First-principles data

With PET-OMAD-S (machine-learned potential), we obtain for K4ZnBiAs (R3m) a lowest optical phonon frequency at Γ (imaginary shown as negative) of 20.54 1/cm. With PBEsol+D3(BJ), we obtain for Al4 As1 P1 Sb2 (Pm) a hole effective mass (harmonic mean over directions) of 0.319 m₀. With HSE06@PBE, we obtain for rhombohedral LiNbO$_{3}$ (R3c) (uniaxially strained by -0.8% along [0001]) a calculated direct gap E$_{g}$,dir of 5.497 eV. As measured, unstrained LiNbO3 (R3c) has a smallest direct gap of 4.3 eV (single crystal, 298 K, direct transition). With PBEsol, we obtain for Fe3N (P6322) (+2% biaxial strain in the (11-20) plane) a cell volume per atom of 9.9 Å³/atom. Measurements on unstrained Fe3N (P6322) find a volume of 10.58 Å³/atom (diffraction). With r2SCAN, we obtain for Ge2 Si3 Sn1 (Imm2) ((001) in-plane biaxial strain of +1.2%) a unit-cell edge length a of 4.061 Å, a length of lattice vector b of 4.080 Å, a unit-cell edge length c of 17.00 Å, a density of 4.107 g/cm^3, a mean nearest-neighbour (NN) spacing of 2.448 Å and a shortest Sn nearest-neighbour distance of 2.564 Å. With TPSS, we obtain for Hf1 O4 Si1 (P4/mmm) (remark: doubtful: it includes the strain energy of another functional's geometry) an enthalpy of formation of -2.44 eV atom⁻¹. In the lab, Hf1 O4 Si1 (hafnon (zircon structure), I41/amd) shows a formation enthalpy of -2050.6 kJ/mol (298 K, drop solution calorimetry). With vdW-DF-C09, we obtain for 2H-Si$_{0.5}$Ge$_{0.5}$ (uniaxially strained by -3% along [11$\bar{2}$0]) a lowest optical phonon frequency at Γ (imaginary shown as negative) of 60.41 1/cm. With PET-MAD-S 1.6 (machine-learned potential), we obtain for Al1 Ga2 In1 Sb4 (R3m) ((0001) in-plane biaxial strain of -1.5%) an elastic strain energy of 4.173 meV per atom and an average in-plane normal stress (+ tensile, − compressive) of -1.528 GPa.